Computed values

compound & space group & system & theory & remark & result & experiment \\
\hline
Ni$_2$ZnO$_4$ & I4$_1$/a & - & r²SCAN+U & - & site magnetic moment (max.) 1.00 μ_B; volume magnetization μ$_{0M}$ 0.34 T; min(E$_{non}$-FM) − E$_{FM}$ 7.8 meV per magnetic atom & - \\
BiFe3O6 & P212121 & - & r²SCAN+U+rVV10 & - & site magnetic moment (max.) 3.94 μ_B; volume magnetization μ$_{0M}$ 0.50 T; min(E$_{non}$-FM) − E$_{FM}$ -69 meV per magnetic atom & - \\
AlCo$_3$Mn$_2$ & Cmmm & (021) face & r2SCAN & - & electron work function 3.99 eV & - \\
Hg$_4$SiO$_4$ & Cc & - & r²SCAN+rVV10 & - & ΔE$_f$ -1.21 eV per atom & - \\
VPd2Cu & I4/mmm & - & r2SCAN & - & elastic shear modulus 79 GPa; elastic modulus 205 GPa & - \\
zircon-type scandium orthophosphate & I4$_1$/amd & - & r2SCAN & - & volume per atom 10.5 Å³/atom & volume = 10.50 Å³/atom (diffraction) \\
SrBS$_3$ & P$\bar{1}$ & NSP calculation & r2SCAN & - & volume per atom 22.7 Å³/atom & - \\
FeMnO$_3$ & C2/c & - & r²SCAN+U & - & volume per atom 10.4 Å³/atom & - \\
Sc$_2$Sr$_3$P$_4$ & Pnma & - & r2SCAN & - & density ρ 3.16 g/cc; cohesive energy per atom 4.37 eV per atom & - \\
FeMgCuO$_3$ & P2$_1$/c & - & r²SCAN+U & - & magnetic moment 0.00 μ_B/atom & - \\
AgSbO$_4$H$_2$ & P2$_1$/c & - & HSE06 & - & calculated lowest direct bandgap 2.43 eV; calculated band gap in the presence of spin-orbit coupling 2.31 eV & - \\
LiGeTe2 & P2/m & (001) surface & r²SCAN+rVV10 & - & electron work function 4.15 eV & - \\
TaZnN$_2$ & R3m & - & r2SCAN & - & density ρ 9.17 g/cc; decomposition energy (negative if stable) 64 meV/atom; cohesive energy per atom 5.58 eV per atom; density of states at the Fermi energy 0.06 per eV per atom & - \\
NiNbLa$_6$ & Imma & - & r2SCAN & - & magnetic moment 0.04 μ_B/atom & - \\
MnRuO3(SO4) & P-3 & - & r²SCAN+U+rVV10 & the magnetic order is undecided & site magnetic moment (max.) 2.71 μ_B; volume magnetization μ$_{0M}$ 0.11 T; Fermi-level spin polarization magnitude 100 %; min(E$_{non}$-FM) − E$_{FM}$ -117 meV per magnetic atom & - \\
Ir$_2$FeMn$_3$ & Imma & - & r2SCAN & - & volume per atom 13.4 Å³/atom & - \\